Simulation summary

wurtzite ZnS | PBE | volume: 20.2 A^3/atom; vs measured: volume 19.81 Å³/atom (diffraction)
rhombohedral Bi2Se3 (R-3m), sheet, 1 layer | LDA | formation enthalpy: -0.27 eV atom⁻¹
Mg3Zn5O8 (Imm2), La substituting for Mg (site 2 of 3), 1 in 6 | MACE-MPA-0 (machine-learned potential) | ΔE_sub: -0.21 eV
Nb2CN (Imm2), (100) surface, d_slab = 4.5 Å | PBE | vacuum work function: 3.90 eV
Zr2SiGe (P2_1/m), (010) surface, d_slab = 3.9 Å | r²SCAN (remark: doubtful: it includes the strain energy of another functional's geometry) | E_surf: 1.77 J/m²
PdNi2CoGe2Si2 (Pm) | PBE | formation enthalpy: -0.40 eV atom⁻¹
Ti2WSi6 (C2/m), (100) surface, 8.1 Å film | PW91 | theoretical bandgap energy: 0.00 eV
NbWSi4 (Cmmm), (010) surface, 4.0 Å film | PBE | vacuum work function: 4.42 eV
Cd2MgO3 (P3m1), (11-20) surface, d_slab = 7.0 Å | PBE | average distance from each atom to its closest neighbor: 2.038 Å | distance between the top and bottom atomic planes of the slab: 5.538 Å | minimum interatomic distance: 1.894 Å
NaLiTaNbO6 (Cm) | PBE | volume: 15.8 A^3/atom
Mo3WSe4Te4 (Imm2), neutral Mo_Te (next to 3 Mo), supercell of 24 atoms | rVV10 | average outward movement of the atoms coordinating the defect site: -0.158 Å | maximum displacement of a host atom from its unrelaxed position: 0.185 Å
CrB-type NiZr, (110) surface, d_slab = 9.3 Å | PBEsol | E_surf: 2.17 J/m²
1T-SnSe2, two-dimensional crystal, 5L | PBE+D3 | ionization energy: 5.82 eV
Mg2SSe (P4/mmm) | PBEsol | theoretical bandgap energy: 2.12 eV
In2SeS (Cm) | PET-OMAD-S+D3(BJ) (machine-learned potential) | volume: 25.9 A^3/atom
AlInP2 (P-4m2), Ga_Al, site fraction 1/8 | PBE+D3(BJ) (remark: doubtful: it includes the strain energy of another functional's geometry) | ΔE_sub: 0.43 eV
Ti2CN (Pmmn), S substituting for N, 1 in 8 | PBE (remark: doubtful: it includes the strain energy of another functional's geometry) | ΔE_sub: 2.28 eV
Bi3GaSc2 (P-6m2), neutral v_Bi (7-fold site), supercell of 24 atoms | PBE | average outward movement of the atoms coordinating the defect site: -0.022 Å | maximum displacement of a host atom from its unrelaxed position: 0.352 Å
Pb4Hf2Sb2O13 (Imm2) | PBEsol | unit-cell edge length a: 7.513 Å | length of lattice vector b: 7.530 Å | lattice constant c: 10.62 Å | volumetric mass density: 9.049 g/cm^3 | average distance from each atom to its closest neighbor: 2.076 Å | mean separation ⟨d⟩ between hafnium and its 6 closest neighbors: 2.068 Å
GaY2N3 (R3) | PBE0@PBE | theoretical bandgap energy: 3.37 eV
CuNi3 (I4/mmm), (100) surface, d_slab = 5.3 Å | PBE | E_surf: 2.06 J/m²
Cd3Zn2Te5 (Imm2) | PET-OMat-S (machine-learned potential) | formation enthalpy: -0.46 eV atom⁻¹
In3Ta (Fm-3m) | PBE | volumetric mass density: 9.484 g/cm^3 | average distance from each atom to its closest neighbor: 3.103 Å | unit-cell edge length a: 7.166 Å | mean separation ⟨d⟩ between tantalum and its 8 closest neighbors: 3.103 Å | mean separation ⟨d⟩ between indium and its 8 closest neighbors: 3.103 Å
Cd2Zn6S6TeSe (Pm) | PBE (remark: doubtful: it includes the strain energy of another functional's geometry) | formation enthalpy: -0.66 eV atom⁻¹
Li (Fm-3m) | PBE | volume: 20.1 A^3/atom; vs measured: volume 21.35 Å³/atom (diffraction)
TiTaC2 (P4/mmm), (110) surface, d_slab = 8.8 Å | revPBE | vacuum work function: 3.45 eV
CdBe4Se5 (I-4m2) | PBEsol | unit-cell edge length a: 3.721 Å | lattice constant c: 27.24 Å | volumetric mass density: 4.783 g/cm^3 | average distance from each atom to its closest neighbor: 2.273 Å | minimum interatomic distance: 2.227 Å
WCu2P2Cl2 (Fmm2) | r2SCAN+SOC (remark: doubtful: it includes the strain energy of another functional's geometry) | formation enthalpy: -0.19 eV atom⁻¹
Ba2SrZr2SnO9 (Cmmm) | r²SCAN | mean separation ⟨d⟩ between strontium and its 12 closest neighbors: 2.915 Å
GeSi2C2Sn (P3m1), neutral Sn_i, 24-atom supercell, referenced to the pure elements | PET-MAD-S 1.6 (machine-learned potential) | energy of formation: 5.62 eV
NiCoIrSi6 (Imm2) | PBEsol | volumetric mass density: 6.490 g/cm^3 | average distance from each atom to its closest neighbor: 2.327 Å | unit-cell edge length a: 3.833 Å | length of lattice vector b: 5.535 Å | lattice constant c: 11.54 Å | mean separation ⟨d⟩ between cobalt and its 8 closest neighbors: 2.313 Å
Cu4SrBaO4 (I-4m2) | SevenNet-l3i5 (machine-learned potential) | volume: 16.1 A^3/atom